{"formula": "ordered Ga₀.₅Al₀.₅Sb", "sg": "R3m, No. 160", "xc": "HSEsol", "remark": "without LO-TO splitting", "highest phonon wavenumber at q = 0 (without LO–TO splitting) [cm^-1]": 329}
{"formula": "zinc orthosilicate (Zn₂SiO₄)", "sg": "I-42d, No. 122", "xc": "r2SCANh", "remark": "without LO-TO splitting", "highest phonon wavenumber at q = 0 (without LO–TO splitting) [cm^-1]": 938}
{"formula": "Rb₂CdSnO₄ (rubidium cadmium tin oxide)", "sg": "I-4, No. 82", "xc": "r²SCAN", "remark": "without LO-TO splitting", "highest phonon wavenumber at q = 0 (without LO–TO splitting) [cm^-1]": 679}
{"formula": "BaGeTeO₆", "sg": "P312, No. 149", "xc": "r²SCAN", "remark": "without LO-TO splitting", "highest phonon wavenumber at q = 0 (without LO–TO splitting) [cm^-1]": 712}
{"formula": "wakefieldite (yttrium vanadate)", "measured": "highest zone-centre phonon 891.1 cm⁻¹ (Raman)", "xc": "r2SCANh", "remark": "without LO-TO splitting", "highest phonon wavenumber at q = 0 (without LO–TO splitting) [cm^-1]": 933}
{"formula": "ZnGeAsP", "sg": "I212121", "xc": "HSEsol", "remark": "without LO-TO splitting", "highest phonon wavenumber at q = 0 (without LO–TO splitting) [cm^-1]": 380}
{"formula": "thortveitite-type scandium pyrosilicate", "xc": "PBE0", "remark": "without LO-TO splitting", "highest phonon wavenumber at q = 0 (without LO–TO splitting) [cm^-1]": 1162}
{"formula": "CdZn3Se4", "sg": "P-43m", "xc": "r2SCAN+rVV10", "remark": "without LO-TO splitting", "highest phonon wavenumber at q = 0 (without LO–TO splitting) [cm^-1]": 212}
{"formula": "Cd2ZnS3", "sg": "Imm2", "xc": "r²SCAN", "remark": "without LO-TO splitting", "highest phonon wavenumber at q = 0 (without LO–TO splitting) [cm^-1]": 313}
{"formula": "gadolinium titanium tantalate (GdTiTaO₆)", "sg": "P312, No. 149", "xc": "r2SCAN+U", "remark": "without LO-TO splitting", "highest phonon wavenumber at q = 0 (without LO–TO splitting) [cm^-1]": 760}
{"formula": "AgZn₂GaS₄ (silver zinc gallium sulfide)", "sg": "I-42m, No. 121", "xc": "HSEsol", "remark": "without LO-TO splitting", "highest phonon wavenumber at q = 0 (without LO–TO splitting) [cm^-1]": 373}
{"formula": "SrMg2Ga2N4", "sg": "Cm", "xc": "r²SCAN", "remark": "without LO-TO splitting", "highest phonon wavenumber at q = 0 (without LO–TO splitting) [cm^-1]": 724}